First-principles data

Calculations on Sr$_{2}$MgPaS$_{5}$ in Cmc2$_{1}$, orthorhombic with hybrid DFT (HSE06) yield a computed minimum direct band gap of 1.81 eV.

With hybrid DFT (HSE06), we obtain for Ta2Se9 in C2/c a computed minimum direct band gap of 1.17 eV, a computed band gap in the presence of spin-orbit coupling of 1.10 eV and a computed direct band gap with SOC of 1.16 eV.

With hybrid DFT (HSE06), we obtain for CsBiCuF$_{6}$ in P1, triclinic a computed minimum direct band gap of 5.01 eV and a computed band gap in the presence of spin-orbit coupling of 4.89 eV.

Calculations on Cs2Sc2UTe6 in C2/m, No. 12 with r²SCAN+rVV10 yield a computed minimum direct band gap of 0.73 eV.

Calculations on C$_{14}$H$_{10}$ClP in P2$_{1}$, monoclinic with hybrid DFT (HSE06) yield a computed minimum direct band gap of 4.30 eV and a computed band gap in the presence of spin-orbit coupling of 4.30 eV.

Calculations on K$_{2}$CuFeCl$_{6}$ in Fm-3m, cubic with hybrid DFT (HSE06) yield a computed minimum direct band gap of 1.68 eV.

Calculations on C15H14BrN2O3V in Pc with hybrid DFT (HSE06) yield a computed minimum direct band gap of 3.38 eV and a computed band gap in the presence of spin-orbit coupling of 3.37 eV.

Experimentally, Te3Cl2 (P21/c) has an optical gap of 1.3 eV (powder, diffuse reflectance) and a band gap of 1.52 eV. With hybrid DFT (HSE06), we obtain for Te$_{3}$Cl$_{2}$ in P2$_{1}$/c, monoclinic a computed minimum direct band gap of 1.97 eV, a computed band gap in the presence of spin-orbit coupling of 1.83 eV and a computed direct band gap with SOC of 1.86 eV.

Calculations on Sr$_{2}$GeTe$_{2}$S$_{2}$ in P2$_{1}$/m, monoclinic with hybrid DFT (HSE06) yield a computed minimum direct band gap of 1.39 eV, a computed band gap in the presence of spin-orbit coupling of 0.98 eV and a computed direct band gap with SOC of 1.31 eV.

With hybrid DFT (HSE06), we obtain for Na3US4 in P2/c, No. 13 a computed minimum direct band gap of 2.56 eV.

Calculations on RbYb(SO4)2 in P2/c with hybrid DFT (HSE06) yield a computed minimum direct band gap of 4.33 eV.

With hybrid DFT (HSE06), we obtain for Al$_{2}$CTe in I-42d, tetragonal a computed minimum direct band gap of 1.40 eV, a computed band gap in the presence of spin-orbit coupling of 1.26 eV and a computed direct band gap with SOC of 1.26 eV.

Calculations on C$_{12}$H$_{14}$N$_{2}$O$_{6}$S in C2/c, monoclinic with hybrid DFT (HSE06) yield a computed minimum direct band gap of 4.96 eV and a computed band gap in the presence of spin-orbit coupling of 4.91 eV.

Calculations on MnSc$_{6}$O$_{12}$ in R-3, rhombohedral with hybrid DFT (HSE06) yield a computed minimum direct band gap of 1.34 eV.

With hybrid DFT (HSE06), we obtain for Rb$_{2}$SrCr$_{2}$O$_{8}$ in R-3m, rhombohedral a computed minimum direct band gap of 4.54 eV and a computed band gap in the presence of spin-orbit coupling of 4.37 eV.

With hybrid DFT (HSE06), we obtain for EuY$_{2}$F$_{8}$ in Cm, monoclinic a computed minimum direct band gap of 3.94 eV.

Calculations on Fr$_{2}$ReCl$_{6}$ in Fm-3m, cubic with hybrid DFT (HSE06) yield a computed minimum direct band gap of 3.09 eV.

Calculations on FeThBr$_{6}$ in C2/c, monoclinic with hybrid DFT (HSE06) yield a computed minimum direct band gap of 3.68 eV and a computed band gap in the presence of spin-orbit coupling of 3.64 eV.

Calculations on CsCrP2S7 in C2 with hybrid DFT (HSE06) yield a computed minimum direct band gap of 3.16 eV.

Calculations on LuMoO$_{4}$Br in P-1, triclinic with hybrid DFT (HSE06) yield a computed minimum direct band gap of 3.29 eV and a computed band gap in the presence of spin-orbit coupling of 2.99 eV.

With GW (G0W0 from r²SCAN), we obtain for BaSr$_{5}$O$_{6}$ in C2/m, monoclinic a computed minimum direct band gap of 5.22 eV, a QP weight at the VBM of 0.76, a Z(CBM) of 0.85, a computed band gap in the presence of spin-orbit coupling of 5.20 eV and a computed direct band gap with SOC of 5.20 eV.

With hybrid DFT (HSE06), we obtain for TlLaP$_{2}$Se$_{6}$ in P2$_{1}$/c, monoclinic a computed minimum direct band gap of 2.69 eV, a computed band gap in the presence of spin-orbit coupling of 2.55 eV and a computed direct band gap with SOC of 2.65 eV.

With hybrid DFT (HSE06), we obtain for Cs2Na2IrO4 in C2/m a computed minimum direct band gap of 2.20 eV.

Calculations on Cs$_{2}$Ag$_{2}$BaCl$_{6}$ in C2/m, monoclinic with hybrid DFT (HSE06) yield a computed minimum direct band gap of 4.56 eV and a computed band gap in the presence of spin-orbit coupling of 4.42 eV.

With hybrid DFT (HSE06), we obtain for Rb$_{2}$AgVSe$_{4}$ in Fddd, orthorhombic a computed minimum direct band gap of 2.10 eV and a computed band gap in the presence of spin-orbit coupling of 1.96 eV.

Calculations on NbVIr$_{2}$Ge$_{2}$ in Pm, monoclinic with DFT (r2SCAN) yield a computed minimum direct band gap of 0.70 eV and a computed band gap in the presence of spin-orbit coupling of 0.51 eV.

Measurements on AsSe (amorphous) find an optical gap of 1.55 eV (298 K, glass; edge at 15% transmission, 0.178 cm thick (absorption about 8 cm-1), optical transmission). With hybrid DFT (HSE06), we obtain for AsSe in P2$_{1}$2$_{1}$2$_{1}$, orthorhombic a computed minimum direct band gap of 1.61 eV and a computed band gap in the presence of spin-orbit coupling of 1.31 eV.

With r²SCAN+rVV10, we obtain for Tl$_{2}$InSbBr$_{6}$ in R3, rhombohedral a computed minimum direct band gap of 2.11 eV and a computed band gap in the presence of spin-orbit coupling of 1.75 eV.

Calculations on CuCoO$_{3}$ in R-3, rhombohedral with hybrid DFT (HSE06) yield a computed minimum direct band gap of 2.31 eV.

Calculations on elpasolite K$_{2}$NaLuF$_{6}$ with DFT (r2SCAN) yield a computed minimum direct band gap of 6.13 eV.

Calculations on Ca$_{3}$(SeO$_{4}$)(TeO$_{3}$)$_{2}$ in P2$_{1}$, monoclinic with hybrid DFT (HSE06) yield a computed minimum direct band gap of 5.33 eV, a computed band gap in the presence of spin-orbit coupling of 5.21 eV and a computed direct band gap with SOC of 5.32 eV.

With hybrid DFT (HSE06), we obtain for C$_{7}$H$_{10}$BrNO$_{4}$S in P-1, triclinic a computed minimum direct band gap of 5.21 eV and a computed band gap in the presence of spin-orbit coupling of 4.96 eV.